crystal & symmetry & case & method & remark & magnetization M [Bohr magnetons per atom] & measured \\
\hline
VSnSe$_{3}$S & - & 2D slab, biaxial strain ε$_{∥}$ = +0.8% & PBEsol & - & 0.1 & - \\
CeAuSb2 & P4/nmm & - & LDA & - & 0.1 & saturation moment per atom = 0.4125 μB (single crystal, in a saturating field, along c, 1.5 K, vibrating sample magnetometry up to 30 T) \\
Cs$_{2}$FeGaS$_{4}$ & C2 & (001) biaxial strain, ε = -3% & LDA & - & 0.0 & - \\
MnPBr & Pca21 & spins ferromagnetic & HSEsol & - & 0.3 & - \\
Fe$_{2}$PtNi$_{9}$ & P4/mmm & - & PBEsol & - & 0.9 & - \\
corundum V$_{2}$O$_{3}$ & - & shear strain of +3% between the [0001] and [1-100] directions & PBEsol & - & 0.4 & - \\
NbMnP & Pnma & -3% uniaxial strain along [010] & PBEsol & - & 0.4 & - \\
Ca$_{2}$TiVO$_{6}$ & P4/mmm & - & PBEsol & doubtful & 0.1 & - \\